Simulation summary

CrRuFe2P4 (Pm) / MACE-MPA-0 (machine-learned potential) / volume per atom: 11.9 Å³ per atom
MgV2O4 (I41/amd), at p = 10 GPa / SevenNet-0 (machine-learned potential) (remark: doubtful) / volume per atom: 10.5 Å³ per atom; vs experiment: MgV2O4 (Fd-3m) at ambient pressure: volume 10.66 Å³/atom (diffraction)
HfMnCoRh (F-43m), +1% [001] uniaxial strain / AM05 / magnetic moment: 1.22 μ_B/atom
Sc2MoO6 (I-42m) / DFT (PBEsol) / elastic modulus C33: 256.9 GPa / elastic modulus C44: 51.96 GPa / Hill-averaged Poisson ratio: 0.344 / speed of sound (longitudinal, polycrystalline): 7.289 km/s / v_t (polycrystal): 3.554 km/s / elastic Debye temperature θ_D: 519.0 K
Sr2HfZrSb4 (P2/m), keeping the Ca2HfZrSb4 lattice / DFT (PBEsol) / mean density of states in a window of roughly ±0.2 eV centred on E_F: 0.207 states/eV per atom
TaRh2Co (Ama2) / HSE12 / computed VBM–CBM gap: 0.00 eV
LiSnNO (Pmmn) / hybrid DFT (HSE06) / computed direct gap E_g,dir: 2.385 eV
Sr2CoGe (R3m), keeping the Sr2IrGe lattice / PBEsol+DMFT / computed VBM–CBM gap: 0.00 eV
TiSOCl6 (P-1), at p = 2 GPa / r²SCAN+D3(BJ) / volume per atom: 21.7 Å³ per atom
montroydite (mercury monoxide) (Pnma), -1.6% [010] uniaxial strain / r²SCAN+D3(BJ) / hole effective mass (harmonic mean over directions): 1.242 mₑ / median optical transition energy: 5.697 eV / energy relative to the unstrained structure: 0.835 meV/atom / uniaxial stress (+ tensile, − compressive): -0.832 GPa
In2Al4P5Sb (P3m1), +1.5% biaxial strain parallel to (10-10), zero out-of-plane strain / DFT (r2SCAN) / energy relative to the unstrained structure: 5.828 meV/atom / average in-plane stress (σ_xx + σ_yy)/2 (tensile > 0): 2.582 GPa
HgInSb (C2/m) / DFT (PBEsol) / mean bond length between the In site and its 6 nearest neighbours: 3.062 Å
ZrW2TaSi4 (C2/m) / DFT (PBEsol) / E_form: -0.15 eV per atom
In4SbSe3 (I4/mmm), (001) biaxial strain, ε = -1% / DFT (r2SCAN) / volume per atom: 25.5 Å³ per atom
CTe2 (P42/mnm), at 1 GPa / PBEsol+D3(BJ) / volume per atom: 26.6 Å³ per atom
TaMn2B4 (Immm) / DFT (PBEsol) / mean density of states in a window of roughly ±0.2 eV centred on E_F: 0.353 states/eV per atom / degree of spin polarisation around E_F: -18.26 % / largest local magnetic moment (spin contribution): 1.908 μB / MAE per atom (> 0 for easy axis): -0.130 meV/atom / MAE per unit volume (positive for easy-axis anisotropy): -2.422 MJ/m³ / local orbital moment on the most magnetic species: 0.020 μB
KBaP (F-43m) / DFT (PBEsol) / volume per atom: 35.7 Å³ per atom
Cr3Si-type triniobium aluminide, -0.5% [001] uniaxial strain / DFT (r2SCAN) / volume per atom: 17.4 Å³ per atom
Cs2AuBi (Cmcm) / DFT (PBEsol) / volume per atom: 42.4 Å³ per atom
GaAl3P2As2 (Amm2) / GFN1-xTB (tight binding) / volume per atom: 21.8 Å³ per atom
Hf2Fe2Zn (Immm) / LAK / mean density of states in a window of roughly ±0.2 eV centred on E_F: 0.565 states/eV per atom
AlB2N2P (Imm2) / LDA+SOC / mean density of states in a window of roughly ±0.2 eV centred on E_F: 0.126 states/eV per atom
Au4AgCuAl2 (R-3m) / DFT (r2SCAN) / lattice constant a: 4.469 Å / length of lattice vector c: 22.08 Å / density: 13.21 g/cm3 / mean nearest-neighbour distance: 2.664 Å / shortest Cu–neighbor distance in the first coordination shell: 2.618 Å / longest Cu bond length in the first coordination shell: 2.705 Å
Ti3Mo5 (P4/mmm), (110) biaxial strain, ε = +2.4% / PET-OMat-S (machine-learned potential) / volume per atom: 16.1 Å³ per atom
C16H30Si2 (P-1), at p = 1.5 GPa / r²SCAN+D3(BJ) / volume per atom: 8.0 Å³ per atom; vs experiment: C16H30Si2 (P-1) at ambient pressure: volume 9.78 Å³/atom (178 K, diffraction)
Sc5Ag4Zn (P4/mmm), -3% [110] uniaxial strain / hybrid DFT (HSE06) / computed VBM–CBM gap: 0.00 eV
Sr2CaLaNi8 (R3m), at 12 GPa / MACE-MPA-0 (machine-learned potential) / volume per atom: 14.8 Å³ per atom
Nb2CoIrNi8 (P-4m2), +1.6% [100] uniaxial strain / optPBE-vdW / magnetic moment: 0.24 μ_B/atom
Hf4Ru3Co (Pmmm), +1% biaxial strain parallel to (001), zero out-of-plane strain / MS0 / magnetic moment: 0.16 μ_B/atom
NbRh5 (Cmmm), -2.4% biaxial strain parallel to (010), zero out-of-plane strain / DFT (r2SCAN) / mean density of states in a window of roughly ±0.2 eV centred on E_F: 0.729 states/eV per atom / energy relative to the unstrained structure: 35.10 meV/atom / average in-plane stress (σ_xx + σ_yy)/2 (tensile > 0): -16.93 GPa
Y3NbO7 (Pnma) / mBEEF / computed direct gap E_g,dir: 3.438 eV
chalcopyrite copper aluminum selenide / AM05 / elastic modulus C33: 97.63 GPa / elastic modulus C44: 37.40 GPa / Hill-averaged Poisson ratio: 0.335 / speed of sound (longitudinal, polycrystalline): 4.802 km/s / v_t (polycrystal): 2.394 km/s / elastic Debye temperature θ_D: 286.7 K